monoclinic Ga4 Hg2 In1 in C2/m by vdW-DF3-opt1 → theoretical VBM–CBM gap 0.00 eV
C10H8ClN3 in P-1 by DSH → theoretical VBM–CBM gap 5.03 eV
AlB2-type ZrB2 in P6/mmm, -3% [1-100] uniaxial strain by HSE06 → theoretical VBM–CBM gap 0.00 eV
triclinic F1 In1 Te1 in P-1 by r²SCAN+D3(BJ) → theoretical VBM–CBM gap 1.49 eV
tetragonal SrTiO3 in I4/mcm by WC → theoretical VBM–CBM gap 1.96 eV; vs measured: band gap 3.26 eV (perovskite, single crystal, 3 K, optical absorption)
ReSTe in F-43m, +2% biaxial strain in the (111) plane by r²SCAN-L → theoretical VBM–CBM gap 0.00 eV
Pd in Fm-3m, +0.75% biaxial strain in the (111) plane by PBEsol → theoretical VBM–CBM gap 0.00 eV; vs measured: unstrained Pd (Fm-3m): band gap 0 eV (a metal, no gap)
hexagonal Ni5 Pu1 in P6/mmm, biaxially strained by +0.5% in the (0001) plane by r2SCAN → theoretical VBM–CBM gap 0.00 eV
La4TaAs2Te in P2/m by HSE12 → theoretical VBM–CBM gap 0.00 eV
HfO2 in P42/nmc, +1.6% uniaxial strain along [110] by GLLB-SC → theoretical VBM–CBM gap 7.73 eV; vs measured: unstrained HfO2 (phase not stated): band gap 5.8 eV (approximate value)
orthorhombic Ge1 Hf1 Ru1 in Pnma, biaxially strained by +0.5% in the (100) plane by PBEsol → theoretical VBM–CBM gap 0.00 eV
monoclinic In1 Te4 Zr2 in P2/m by HSE06 → theoretical VBM–CBM gap 0.00 eV